TaRhGa in P-62m
functional: DFT (PBEsol)
intrinsic (phonon-limited) resistivity along the easy transport direction at 300 K: 49.26 uOhm cm
ratio of the largest to the smallest principal resistivity: 2.36
ρph(77 K) from Ziman's resistivity formula: 12.74 uOhm cm
phonon-limited temperature coefficient of resistivity α (300 K): 0.359 % per K
τ_Drude(300 K): 6.2 fs
Drude plasma frequency ωp from PBEsol: 3.13 eV

Ba2NiTeO6 in R-3m
functional: r2SCAN meta-GGA
average volume per atom: 13.9 Å3/atom
measured: volume 13.87 Å³/atom (diffraction)

NaBeSb in P6_3/mmc, temperature: 900, bands: hse06, carriers: electrons, doping: 19
functional: strained cells' stresses (r2SCAN+rVV10)
longitudinal elastic stiffness given to AMSET: 76 GPa

La2NiN in Cmcm
functional: r2SCAN meta-GGA
intrinsic (phonon-limited) resistivity along the easy transport direction at 300 K: 29.81 uOhm cm

BaPd in Cmcm
functional: r2SCAN meta-GGA
magnetization M: 0.00 μB per atom

(11-20)-oriented SrCo2Ga3 surface in P6/mmm
functional: r2SCAN meta-GGA
specific surface energy: 1.07 J/m2

CaAs2P in P-1
functional: r2SCAN+rVV10
phonon mean-free-path at a normalised accumulated thermal conductivity of 0.5 at 300 K (Peierls–Boltzmann equation, r²SCAN): 19.2 nm
Γ_4ph/Γ_total of heat-carrying phonons at 300 K (r2SCAN, BTE): 7.5 %

Bi4As2Se3 in P-3m1
functional: HSE06 hybrid DFT
computed bandgap energy: 0.00 eV